Calculated properties

[PBE] Mg2SnSe6S, free-standing 2D crystal (remark: doubtful): VBM depth below vacuum = 6.20 eV
[PET-OMat-S (machine-learned potential)] HfNiGeSi [#6], (001) biaxial strain, ε = -1.2%: mean atomic volume = 15.5 Å³/atom
[MACE-MPA-0 (machine-learned potential)] CaAu5 [#191]: mean atomic volume = 21.4 Å³/atom
[r²SCAN+D3(BJ)-ATM] aluminium niobate [#60], (001) biaxial strain, ε = +2.4%: lowest zone-center optical phonon frequency (negative if imaginary) = 85.82 cm⁻¹, mean clamped-ion dielectric constant = 5.030, n∞ (orientational average) = 2.243
[AM05] HfNb2GeO8 [Cm]: ΔHf = -2.56 eV per atom
[MACE-MPA-0 (machine-learned potential)] corundum-type Ti2O3 [R-3c], +1% biaxial strain in the (10-10) plane, other dimensions held: strain-induced change in total energy = 2.816 meV per atom, average in-plane stress (σxx + σyy)/2 (tensile > 0) = 4.166 GPa
[PET-OMat-S (machine-learned potential)] RuCoNiSi6 [#156], ε_[0001] = -1.5%, uniaxial: mean atomic volume = 13.8 Å³/atom
[r²SCAN] LiTaO3 [R-3c], +4.5% biaxial strain in the (0001) plane (remark: doubtful: two programs disagree under PBEsol): strain-induced change in total energy = 35.54 meV per atom
[PBEsol] NbSnS4, free-standing 2D crystal, -0.75% in-plane uniaxial strain perpendicular to the shortest lattice vector: work function Φ = 5.65 eV
[MACE-MPA-0 (machine-learned potential)] Bi2Te2Se, free-standing 2D crystal (remark: without LO-TO splitting): highest optical phonon frequency at Γ = 185 cm⁻¹
[PBEsol] Mo3CrN4 [#12], ε_[0001] = +0.5%, uniaxial: net magnetization = 0.00 μB/atom
[PET-OMAD-S (machine-learned potential)] CdZnO2 [R3m]: lowest zone-center optical phonon frequency (negative if imaginary) = 60.21 cm⁻¹
[PBEsol] Pd3Hg [#221]: K0 = 175 GPa
[PBE] SrAgBi [#194]: lattice parameter a = 4.938 angstrom, lattice parameter c = 8.797 angstrom, density ρ = 7.230 g/cc, avg. NN distance rNN = 3.101 angstrom; vs experiment: a = 4.876, c = 8.48 Å (BeZrSi type)
[PET-OMat-S (machine-learned potential)] TlGeI3 [#11]: mean atomic volume = 42.2 Å³/atom
[PBEsol] Sr3ZrTiRuO9 [#156], ε_[0001] = -1.6%, uniaxial: largest local spin magnetic moment μ_spin = 1.024 μB, strain-induced change in total energy = 2.085 meV per atom, uniaxial stress (+ tensile, − compressive) = -3.352 GPa
[HSE06] NiH2O2, sheet: VBM depth below vacuum = 3.94 eV
[PBE+D4] Ga2TeSe [#156]: computed minimum vertical band gap = 0.427 eV; vs experiment: GaTe0.5Se0.5 (alloy, monoclinic, C2/m): band gap = 1.8 eV (nanostructure, photoluminescence)
[PBEsol] Ba2In2MnO6 [#139] (remark: doubtful): density of states within about 0.4 eV of the Fermi energy = 0.165 states/eV per atom, spin polarisation in the vicinity of the Fermi level = -28.04 %
[SCAN] hexagonal-diamond germanium [#194]: lowest zone-center optical phonon frequency (negative if imaginary) = 54.34 cm⁻¹
[LDA] RuNiGeSi [#6], (001) biaxial strain, ε = -1%: computed band gap = 0.00 eV
[PET-OMat-S (machine-learned potential)] Zn3S2Se [#119]: second-order elastic constant C44 = 42.27 GPa, ν (Hill average) = 0.290, longitudinal sound speed in the polycrystalline material = 4.896 km/s, polycrystalline shear wave velocity = 2.664 km/s, θD^el = 319.2 K
[SevenNet-l3i5 (machine-learned potential)] LaCo2C2 [#139]: ΔHf = -0.22 eV per atom
[MACE-MPA-0 (machine-learned potential)] Co2FeAl [#65]: structural energy difference relative to the Cmcm form = 13.14 meV per atom
[PBEsol] soda ash [#12], ε_[001] = +2%, uniaxial: lattice parameter a = 8.814 angstrom, lattice parameter b = 5.272 angstrom, lattice parameter c = 6.134 angstrom, density ρ = 2.532 g/cc, avg. NN distance rNN = 1.678 angstrom, distance from carbon to the closest atom in its first coordination shell = 1.296 angstrom; vs experiment: Na2CO3 (C2/m): a = 8.92, b = 5.245, c = 6.05 Å (single crystal, 295 K, single-crystal X-ray diffraction, on the paper's own axes); unstrained Na2CO3 (C2/m): density = 2.53 g/cm³ (293 to 298 K)
[rev-vdW-DF2] Al3B5As8 [#6], at 6 gigapascals: mean atomic volume = 15.7 Å³/atom
[MACE-MPA-0 (machine-learned potential)] TaNb3As2N2 [Cm] (remark: doubtful: it relaxed to a cell whose proportions differ from the given one's by over 8%): K0 = 200 GPa
[PET-MAD-S 1.6 (machine-learned potential)] CaMgS2 [#123]: ΔHf = -2.02 eV per atom
[PET-OMat-S (machine-learned potential)] CoZnO2 [#156] (remark: not the ground state): mean atomic volume = 12.4 Å³/atom
[PBEsol] titanium orthosilicate [#216], at 6 gigapascals: mean atomic volume = 19.7 Å³/atom
[PBEsol] Ge3TiO8 [C2/m], on the lattice of Ge3SiO8 (remark: without LO-TO splitting): highest optical phonon frequency at Γ = 896 cm⁻¹
[PBE] Fe6CoPt [P4/mmm], -3% uniaxial strain along [110]: average lateral strain = 1.130 %